With r2SCAN meta-GGA, we obtain for Ni2PdSe4 [Fd-3m] (remark: metallic, and in good metals electrons carry most of the heat) a ratio of bulk modulus to shear modulus of 4.16, a speed of sound (longitudinal) of 4.38 km s⁻¹, a transverse sound velocity of 1.87 km s⁻¹, a Debye velocity of 2.11 km s⁻¹, a θD of 237 K and a theoretical minimum κL of 0.64 W/(m K). Calculations on TiGeO4 [I-4m2] with r2SCAN meta-GGA yield a ratio of bulk modulus to shear modulus of 2.67, a speed of sound (longitudinal) of 8.11 km s⁻¹, a transverse sound velocity of 4.05 km s⁻¹, a Debye velocity of 4.55 km s⁻¹, a θD of 609 K and a theoretical minimum κL of 1.8 W/(m K). With r²SCAN+rVV10, we obtain for CsBeCl3 [C2/m] a ratio of bulk modulus to shear modulus of 2.16, a speed of sound (longitudinal) of 2.97 km s⁻¹, a transverse sound velocity of 1.59 km s⁻¹, a Debye velocity of 1.77 km s⁻¹, a θD of 175 K and a theoretical minimum κL of 0.38 W/(m K). Calculations on BaV(PO4)2 [C2/m] with r²SCAN+U yield a ratio of bulk modulus to shear modulus of 1.49, a speed of sound (longitudinal) of 5.83 km s⁻¹, a transverse sound velocity of 3.47 km s⁻¹, a Debye velocity of 3.84 km s⁻¹, a θD of 480 K and a theoretical minimum κL of 1.3 W/(m K). With r2SCAN meta-GGA, we obtain for SrCa5 [Pmmn] (remark: metallic, and in good metals electrons carry most of the heat) a ratio of bulk modulus to shear modulus of 1.95, a speed of sound (longitudinal) of 3.99 km s⁻¹, a transverse sound velocity of 2.20 km s⁻¹, a Debye velocity of 2.45 km s⁻¹, a θD of 205 K and a theoretical minimum κL of 0.37 W/(m K). Calculations on AgCu2GaTe4 [I-42m] with r²SCAN+rVV10 (remark: metallic, and in good metals electrons carry most of the heat) yield a ratio of bulk modulus to shear modulus of 5.88, a speed of sound (longitudinal) of 3.36 km s⁻¹, a transverse sound velocity of 1.25 km s⁻¹, a Debye velocity of 1.42 km s⁻¹, a θD of 141 K and a theoretical minimum κL of 0.36 W/(m K). With r2SCAN meta-GGA, we obtain for Sr2Pt2Zn3 [C2/m] (remark: metallic, and in good metals electrons carry most of the heat) a ratio of bulk modulus to shear modulus of 2.29, a speed of sound (longitudinal) of 3.59 km s⁻¹, a transverse sound velocity of 1.88 km s⁻¹, a Debye velocity of 2.11 km s⁻¹, a θD of 225 K and a theoretical minimum κL of 0.53 W/(m K). With r2SCAN meta-GGA, we obtain for La2CSe [R-3m] a ratio of bulk modulus to shear modulus of 1.79, a speed of sound (longitudinal) of 4.86 km s⁻¹, a transverse sound velocity of 2.75 km s⁻¹, a Debye velocity of 3.06 km s⁻¹, a θD of 312 K and a theoretical minimum κL of 0.68 W/(m K). Calculations on inverse perovskite barium lithium fluoride with r2SCAN meta-GGA yield a ratio of bulk modulus to shear modulus of 1.63, a speed of sound (longitudinal) of 5.25 km s⁻¹, a transverse sound velocity of 3.05 km s⁻¹, a Debye velocity of 3.38 km s⁻¹, a θD of 433 K and a theoretical minimum κL of 1.2 W/(m K). When it is measured, the longitudinal speed of sound is 5.082 km/s (single crystal, 293 K, Hill average of single-crystal constants, ultrasonic pulse), the transverse speed of sound is 2.956 km/s (single crystal, 293 K, Hill average of single-crystal constants, ultrasonic pulse) and the Debye temperature is 417.9 K (single crystal, 293 K, from elastic constants, from Hill average velocities, ultrasonic pulse). With r2SCAN meta-GGA, we obtain for FeGaV3Se8 [R3m] (remark: metallic, and in good metals electrons carry most of the heat) a ratio of bulk modulus to shear modulus of 1.75, a speed of sound (longitudinal) of 4.27 km s⁻¹, a transverse sound velocity of 2.43 km s⁻¹, a Debye velocity of 2.70 km s⁻¹, a θD of 293 K and a theoretical minimum κL of 0.67 W/(m K). Calculations on Co2Pt [I41/amd] with r2SCAN meta-GGA (remark: metallic, and in good metals electrons carry most of the heat) yield a ratio of bulk modulus to shear modulus of 2.36, a speed of sound (longitudinal) of 5.04 km s⁻¹, a transverse sound velocity of 2.62 km s⁻¹, a Debye velocity of 2.94 km s⁻¹, a θD of 376 K and a theoretical minimum κL of 1.1 W/(m K). With r²SCAN+rVV10, we obtain for AlSeBr7 [Pc] a ratio of bulk modulus to shear modulus of 2.54, a speed of sound (longitudinal) of 2.19 km s⁻¹, a transverse sound velocity of 1.11 km s⁻¹, a Debye velocity of 1.25 km s⁻¹, a θD of 115 K and a theoretical minimum κL of 0.24 W/(m K). Calculations on AgTeO4 [Pca21] with r2SCAN meta-GGA yield a ratio of bulk modulus to shear modulus of 1.91, a speed of sound (longitudinal) of 5.10 km s⁻¹, a transverse sound velocity of 2.84 km s⁻¹, a Debye velocity of 3.16 km s⁻¹, a θD of 408 K and a theoretical minimum κL of 1.1 W/(m K). With r2SCAN meta-GGA, we obtain for Pd3CuAg2 [P-3m1] (remark: metallic, and in good metals electrons carry most of the heat) a ratio of bulk modulus to shear modulus of 2.92, a speed of sound (longitudinal) of 4.47 km s⁻¹, a transverse sound velocity of 2.17 km s⁻¹, a Debye velocity of 2.44 km s⁻¹, a θD of 293 K and a theoretical minimum κL of 0.80 W/(m K). With r2SCAN meta-GGA, we obtain for KSn(SO4)F [P-1] a ratio of bulk modulus to shear modulus of 1.69, a speed of sound (longitudinal) of 3.25 km s⁻¹, a transverse sound velocity of 1.87 km s⁻¹, a Debye velocity of 2.08 km s⁻¹, a θD of 242 K and a theoretical minimum κL of 0.60 W/(m K). Calculations on Sr2PtAuAl4 [Amm2] with r2SCAN meta-GGA (remark: metallic, and in good metals electrons carry most of the heat) yield a ratio of bulk modulus to shear modulus of 1.58, a speed of sound (longitudinal) of 4.26 km s⁻¹, a transverse sound velocity of 2.50 km s⁻¹, a Debye velocity of 2.77 km s⁻¹, a θD of 291 K and a theoretical minimum κL of 0.64 W/(m K). With r2SCAN meta-GGA, we obtain for NiAsF [P21] a ratio of bulk modulus to shear modulus of 2.37, a speed of sound (longitudinal) of 5.06 km s⁻¹, a transverse sound velocity of 2.63 km s⁻¹, a Debye velocity of 2.94 km s⁻¹, a θD of 360 K and a theoretical minimum κL of 0.97 W/(m K). With r²SCAN+rVV10, we obtain for Bi2OS2 [C2/m] a ratio of bulk modulus to shear modulus of 1.86, a speed of sound (longitudinal) of 2.78 km s⁻¹, a transverse sound velocity of 1.56 km s⁻¹, a Debye velocity of 1.73 km s⁻¹, a θD of 181 K and a theoretical minimum κL of 0.40 W/(m K). Calculations on Y8P4S3 [C2/m] with r2SCAN meta-GGA (remark: metallic, and in good metals electrons carry most of the heat) yield a ratio of bulk modulus to shear modulus of 1.52, a speed of sound (longitudinal) of 6.03 km s⁻¹, a transverse sound velocity of 3.57 km s⁻¹, a Debye velocity of 3.95 km s⁻¹, a θD of 412 K and a theoretical minimum κL of 0.90 W/(m K). Calculations on half-Heusler ZrCoBi with r2SCAN meta-GGA yield a ratio of bulk modulus to shear modulus of 1.86, a speed of sound (longitudinal) of 4.71 km s⁻¹, a transverse sound velocity of 2.64 km s⁻¹, a Debye velocity of 2.93 km s⁻¹, a θD of 323 K and a theoretical minimum κL of 0.76 W/(m K). In the lab, it shows a longitudinal speed of sound of 4.613 km/s (polycrystal, 295 K, ultrasonic speeds of sound), a transverse speed of sound of 2.558 km/s (polycrystal, 295 K, ultrasonic speeds of sound), a mean speed of sound of 2.8 km/s (polycrystal) and a Debye temperature of 314 K (polycrystal, 295 K, from elastic constants, ultrasonic speeds of sound). Calculations on Y8IrAg2 [C2/m] with r2SCAN meta-GGA (remark: metallic, and in good metals electrons carry most of the heat) yield a ratio of bulk modulus to shear modulus of 2.41, a speed of sound (longitudinal) of 3.80 km s⁻¹, a transverse sound velocity of 1.97 km s⁻¹, a Debye velocity of 2.20 km s⁻¹, a θD of 218 K and a theoretical minimum κL of 0.48 W/(m K). With r2SCAN meta-GGA, we obtain for LiSr3SbO6 [R-3c] a ratio of bulk modulus to shear modulus of 1.85, a speed of sound (longitudinal) of 5.71 km s⁻¹, a transverse sound velocity of 3.20 km s⁻¹, a Debye velocity of 3.56 km s⁻¹, a θD of 439 K and a theoretical minimum κL of 1.2 W/(m K). With r2SCAN meta-GGA, we obtain for YPd9Zn2 [P4/mmm] (remark: metallic, and in good metals electrons carry most of the heat) a ratio of bulk modulus to shear modulus of 4.18, a speed of sound (longitudinal) of 4.41 km s⁻¹, a transverse sound velocity of 1.88 km s⁻¹, a Debye velocity of 2.12 km s⁻¹, a θD of 254 K and a theoretical minimum κL of 0.73 W/(m K). Calculations on Hf15SiO32 [P1] with r2SCAN meta-GGA yield a ratio of bulk modulus to shear modulus of 2.16, a speed of sound (longitudinal) of 5.71 km s⁻¹, a transverse sound velocity of 3.06 km s⁻¹, a Debye velocity of 3.41 km s⁻¹, a θD of 451 K and a theoretical minimum κL of 1.3 W/(m K).